When GeO2 (P42/mnm) is measured, the volume is 9.26 Å³/atom (diffraction). Within PET-MAD-S 1.6 (machine-learned potential), rutile GeO<sub>2</sub> [P4<sub>2</sub>/mnm, No. 136] is found to have a volume of 9 Å³/atom.
Within DFT (LDA), K3SbS4 [Cmc21] (+1% biaxial strain in the (001) plane) is found to have a hole mass (harmonic mean over directions) of 1.728 m_e.
Within DFT (LDA), a 2D form of SnS<sub>2</sub> (strained +4.5% along both in-plane axes) (remark: doubtful) is found to have a hole mass (harmonic mean over directions) of 1.752 m_e.
Within PET-OMat-S (machine-learned potential), Ti3SiC4 [P-43m] is found to have a formation energy of -0.1 eV/atom.
thortveitite (Sc<sub>2</sub>Si<sub>2</sub>O<sub>7</sub>) was studied in DFT-PBE, where its calculated band gap equals 4.4 eV.
Pd<sub>2</sub>CuAl [P-6m2, No. 187] (at p = 4 GPa) was studied in DFT-PBE, where its density of states within about 0.2 eV of the Fermi level equals 0.493 states/eV per atom.
Within DFT (r2SCAN), PrN [Fm-3m, No. 225] is found to have a density of states within about 0.2 eV of the Fermi level of 3.250 states/eV per atom, a mean Fermi velocity of 0.506 10⁵ m/s, a spin polarisation near the Fermi level of 96.50 % and a largest spin moment on one atom of 1.763 μB.
Within DFT-PBE, Sn<sub>5</sub>GeSi<sub>4</sub> [R3m, No. 160] (under biaxial strain of +1% in the (11-20) plane) is found to have a density of states within about 0.2 eV of the Fermi level of 0.183 states/eV per atom.
Pb<sub>5</sub>C<sub>4</sub>Ge [R3m, No. 160] was studied in MACE-MPA-0 (machine-learned potential), where its volume equals 21 Å³/atom.
Mo<sub>6</sub>SnS<sub>8</sub> [R-3, No. 148] (+0.8% [0001] uniaxial strain) was studied in DFT-PBEsol, where its mean transverse strain equals -0.294 %.
Within DFT (r2SCAN), KNaI<sub>2</sub> [R-3m, No. 166] (under biaxial strain of +1.5% in the (0001) plane) is found to have an energy relative to the unstrained cell of 1.061 meV/atom and a mean in-plane stress, positive in tension of 0.284 GPa.
Mg<sub>5</sub>ZnSe<sub>6</sub> [C2/m, No. 12] was studied in DFT-PBEsol, where its bulk modulus equals 68 GPa.
SiSe<sub>2</sub> [I-42d, No. 122] (at the lattice parameters of GeSe<sub>2</sub>) was studied in DFT-PBE, where its bulk modulus equals 13 GPa.
In experiments on Ta (P-421m), the volume is 18.44 Å³/atom (295 K, diffraction). Within revPBE, A15 Ta is found to have a volume of 19 Å³/atom.
Within MACE-MPA-0 (machine-learned potential), NbSi5C6 [P3m1] (remark: without LO-TO splitting) is found to have a highest zone-center phonon of 854 cm-1.
Within HSE06@PBE, Ge<sub>2</sub>HfN<sub>4</sub> [Pm, No. 6] is found to have a calculated band gap of 2.9 eV.
Experiment gives TaSe2 (P63/mmc) a volume of 21.75 Å³/atom (diffraction). 1T-TaSe<sub>2</sub> was studied in r²SCAN+rVV10, where its volume equals 22 Å³/atom.
Within DFT-PBEsol, WHf<sub>2</sub>SiO<sub>8</sub> [Pm, No. 6] is found to have a volume of 11 Å³/atom.
Within DFT-PBEsol, In<sub>4</sub>GaAlAs<sub>6</sub> [Cm, No. 8] is found to have a volume of 26 Å³/atom.
Within PBEsol+D3(BJ), CsNS [Amm2] is found to have a volume of 23 Å³/atom.
Mg<sub>2</sub>SnSiN<sub>4</sub> [C2, No. 5] (under biaxial strain of +3.6% in the (001) plane) was studied in SCAN, where its calculated band gap equals 2.2 eV.
Within EAM (force field), TaAl [P-6m2, No. 187] (remark: doubtful: it relaxed to a cell whose proportions differ from the given one's by over 8%) is found to have a volume of 18 Å³/atom.
Within optB88-vdW, Hg6ZnSeTe6 [R3m] (+2% uniaxial strain along [0001]) is found to have an energy relative to the unstrained cell of 2.329 meV/atom and a uniaxial stress, positive in tension of 1.074 GPa.
TaW [Cmmm] (-3.6% biaxial strain in the (100) plane) was studied in CHGNet 0.3.0 (machine-learned potential), where its volume equals 17 Å³/atom.